Compound & Symmetry & System & Method & Result & measured \\
\hline
chalcopyrite CGSe & I-42d & - & HSE06 & volume per atom 22.2 Å³ per atom & volume 21.76 Å³/atom (293 K, diffraction) \\
Hf4ZnSn & P4/nmm & 2 + 2 superlattice & PBEsol & compression modulus 109 GPa & - \\
Al2SeS & Cmme & 2 + 2 superlattice & TASK & hole effective mass m_h* harmonically averaged over directions 0.281 m_0 & - \\
orthorhombic Al3CuNiCo & Pmma & m/n superlattice, m = 2, n = 2 & PBEsol & average distance d_avg from Co to the 8 nearest atoms 2.469 Å & - \\